{"compound": "BaCuPSe4", "space_group": "I-4", "method": "PBEsol", "atomic volume [Å^3/atom]": 28.8}
{"compound": "ordered ZrSn0.5Si0.5O4", "space_group": "Imm2", "method": "PBEsol", "atomic volume [Å^3/atom]": 11.3}
{"compound": "Ti3Pt3Ge2Si", "space_group": "Imm2", "system": "-0.8% biaxial strain in the (001) plane", "method": "r²SCAN", "atomic volume [Å^3/atom]": 17.2}
{"compound": "1T-TiSe2", "system": "-0.75% uniaxial strain along [11-20]", "method": "rev-vdW-DF2", "atomic volume [Å^3/atom]": 21.3, "measured": "unstrained TiSe2 (P-3m1): volume 21.60 Å³/atom (diffraction)"}
{"compound": "CoNiB", "space_group": "Aem2", "system": "-1.5% biaxial strain in the (100) plane", "method": "PBEsol", "atomic volume [Å^3/atom]": 8.3}
{"compound": "C6H11NSe5", "space_group": "P1", "system": "at 2 GPa", "method": "r²SCAN+D3(BJ)-ATM", "atomic volume [Å^3/atom]": 11.5}
{"compound": "Ag6Ge2O7", "space_group": "P2_1", "method": "PET-OMAD-S (machine-learned potential)", "atomic volume [Å^3/atom]": 14.2, "measured": "volume 14.50 Å³/atom (diffraction)"}
{"compound": "Ca2NiAu3Ga4", "space_group": "P-4m2", "method": "PBEsol", "atomic volume [Å^3/atom]": 18.9}